Simulation summary

| Formula | Space group | System | Method | Remark | Result | measured |
|---|---|---|---|---|---|---|
| In3GaP2As2 | Fmm2 | - | BEEF-vdW | - | computed width of the largest electronic gap close to E_F 0.267 eV; computed energy gap between occupied and unoccupied states 0.267 eV | - |
| Ga2SnI6 | R3 | Bi substituting for Sn, 1 in 4 | r²SCAN+D3(BJ) | - | computed width of the largest electronic gap close to E_F 1.847 eV; computed energy gap between occupied and unoccupied states 0.000 eV | - |
| CdAs2 | I4122 | Sb substituting for As, 1 in 16 | PBEsol | - | computed width of the largest electronic gap close to E_F 0.226 eV; computed energy gap between occupied and unoccupied states 0.226 eV | undoped CdAs2 (tetragonal, I4122): band gap 1.0 eV |
| RbBrF₂ | No. 166 | Cs incorporated on the Rb sublattice, 12.5% Cs doping | LDA | - | computed width of the largest electronic gap close to E_F 2.612 eV; computed energy gap between occupied and unoccupied states 2.612 eV | - |
| Ag2VAsO6 | P-1 | - | r2SCAN | - | computed width of the largest electronic gap close to E_F 1.696 eV; computed energy gap between occupied and unoccupied states 1.696 eV | - |
| scandium oxyorthosilicate | No. 141 | - | PBEsol | - | computed width of the largest electronic gap close to E_F 2.631 eV; computed energy gap between occupied and unoccupied states 2.631 eV | - |
| tetradymite-type Sb2SeTe2 | R-3m | - | HSEsol | - | computed width of the largest electronic gap close to E_F 0.365 eV; computed energy gap between occupied and unoccupied states 0.365 eV | band gap 0.34 eV (296 K, optical transmission) |
| tavorite LiPVO₄F | - | Sn incorporated on the P sublattice, 1 of 4 replaced | HISS | doubtful | computed width of the largest electronic gap close to E_F 3.756 eV | - |
| α-BiSeO₃Cl | - | - | mBEEF | - | computed width of the largest electronic gap close to E_F 4.149 eV; computed energy gap between occupied and unoccupied states 4.149 eV | - |
| La₂Ni₂O₅ | No. 15 | Au incorporated on the Ni sublattice (6-fold site), 1 of 8 replaced | HSE06 | - | computed width of the largest electronic gap close to E_F 1.700 eV; computed energy gap between occupied and unoccupied states 1.700 eV; net spin magnetic moment per cell 5 μB; largest on-site spin moment 1.710 μB | - |
| Pb₄Sn₂S₃Te₃ | No. 156 | - | WC | - | computed width of the largest electronic gap close to E_F 0.214 eV; computed energy gap between occupied and unoccupied states 0.214 eV | - |
| Ga₂Al₂PAs₃ | No. 25 | Sb incorporated on the As sublattice (site 1 of 2), 1 of 12 replaced | HSE06 | - | computed width of the largest electronic gap close to E_F 1.785 eV; computed energy gap between occupied and unoccupied states 1.785 eV | - |